At the rev-vdW-DF2 level, trigonal VPt3Se6Te2 in P3m1 (uniaxial strain ε = -2% along [11-20]) shows a volume of 21.8 Å³ per atom. At the PET-OMAD-S (machine-learned potential) level, orthorhombic Pd2CdIn5 in Amm2 (under an applied pressure of 3 GPa) shows a volume of 19.9 Å³ per atom. At the PBEsol level, tetragonal Co3Al2 in P4/mmm (under biaxial strain of +0.5% in the (001) plane) shows a volume of 11.2 Å³ per atom. According to r²SCAN, Pt7Co in I4/mmm (remark: not the ground state) has a volume of 14.9 Å³ per atom. At the r²SCAN level, tetragonal NaLiWO4 in I-4 shows a volume of 16.0 Å³ per atom. At the PET-OMat-S (machine-learned potential) level, tetragonal Cd4Se2STe in I-42m shows a volume of 30.4 Å³ per atom. Experimentally, CO2 (Pa-3) at ambient pressure has a volume of 14.82 Å³/atom (150 K, diffraction). According to HSE06+D3, dry ice (carbon dioxide) (under an applied pressure of 1.5 GPa) has a volume of 13.4 Å³ per atom. According to LDA, tetragonal UCoSn5 in P4/mmm has a volume of 21.2 Å³ per atom.